Computed values

We ran optB88-vdW on Ta4ZrC5(110) [I4/mmm] (9.0 Å slab) (remark: doubtful: it includes the strain energy of another functional's geometry) and found that its surface energy is 1.76 J/m².
We ran GGA-PBEsol on Cd substituting for Ga in Sc2GaAlN4 [Pm] (1 in 4) and found that its substitution energy is 3.37 eV.
We ran r²SCAN on GaAuZr [Pnma] and found that its density of states within about 0.4 eV of the Fermi level is 0.350 states/eV per atom.
When Rh-site Mn in CoRh2ScB [P4/mmm] (1/12 substitution) is calculated with r²SCAN, the density of states within about 0.4 eV of the Fermi level is 0.299 states/eV per atom, the spin polarisation near the Fermi level is -59.97 %, the net spin moment of the cell is 8.105 μB and the largest spin moment on one atom is 2.573 μB.
In experiments on NiTa2 (I4/mcm), the volume is 15.69 Å³/atom (diffraction). When CuAl2-type NiTa2 [I4/mcm] is calculated with mBEEF, the volume is 15.0 Å³ per atom.
When ZnCoMn2 [F-43m] is calculated with PBEsol+DMFT, the largest lasting moment of a d shell in the paramagnet is 2.668 μB and the largest instantaneous moment of a d shell is 3.060 μB.
We ran HISS on Ti3Ni13 [P-6m2] and found that its density of states within about 0.4 eV of the Fermi level is 0.225 states/eV per atom, its spin polarisation near the Fermi level is -18.75 % and its largest spin moment on one atom is 0.970 μB.
When Bi3Ga3Zr10 [P-62m] is calculated with GGA-PBEsol, the bulk modulus is 114 GPa.
When Si substituting for As (site 1 of 3) in Pb2As3O6Br [P21/m] (1 in 12) is calculated with r²SCAN+rVV10, the net spin moment of the cell is 1 μB.
When cubic dipotassium hexafluoromanganate is calculated with SOGGA11, the largest spin moment on one atom is 2.665 μB.
When the (010) surface of BaSI [C2/m] (9.5 Å film) is calculated with HSEsol+SOC, the ionization energy is 5.10 eV.
We ran r²SCAN+SOC on PtRb2Te2(100) [Immm] (4.0 Å slab) and found that its surface energy is 0.49 J/m².